Compound	Space group	Case	Functional	Remark	Result	expt.
Mg4TaVAs6	Cm	-	DFT-r2SCAN	-	electron effective mass 0.81 electron masses	-
Cd3Zn3S4Te2	P3m1	-	DFT-PBEsol	-	elastic Debye temperature 232.9 K	-
W3Ta	R-3m	-	DFT-r2SCAN	-	volume 16.3 Å³ per atom	-
NdTeF	Cmme	-	DFT-PBEsol	-	volume 21.4 Å³ per atom	-
Ca2HfZrP4	P2/m	-	DFT-r2SCAN	-	lattice constant a 6.661 Å; lattice constant b 3.844 Å; lattice constant c 6.960 Å; density 4.657 g/cm³; mean distance to the nearest neighbour 2.712 Å; β of the conventional cell 108.6 °	-
LiCaCl3	R3c	-	DFT-r2SCAN	-	mean electronic relative permittivity 2.733; long-wavelength refractive index (mean over directions) 1.653; birefringence (extraordinary less ordinary index) -0.004	-
Na2ScGaS4	I-4	-	evGW@r2SCAN	-	theoretical band gap 5.77 eV	-
Rb2CsIrCl6	I4/m	-	DFT (LDA)	-	volume 29.3 Å³ per atom	-
Al3PAs2	Imm2	-	DFT-r2SCAN	doubtful	electron effective mass 0.32 electron masses	-
NaAg2InCl6	R3	-	MACE-MPA-0 (machine-learned potential)	-	shear modulus (Hill average) 6.05 GPa; Young's modulus (Hill average) 16.85 GPa; elastic constant C11 38.57 GPa; elastic constant C12 24.94 GPa; elastic constant C13 18.90 GPa; elastic constant C33 32.62 GPa	-
beta-CoAl	-	+3% biaxial strain in the (111) plane	AM05	-	lowest optical phonon at the zone centre (negative if imaginary) 297.9 cm⁻¹	-
SnI4	P-43m	-	PET-OMAD-S+D3(BJ) (machine-learned potential)	-	volume 38.3 Å³ per atom	SnI4 (Pa-3): volume 46.07 Å³/atom (diffraction)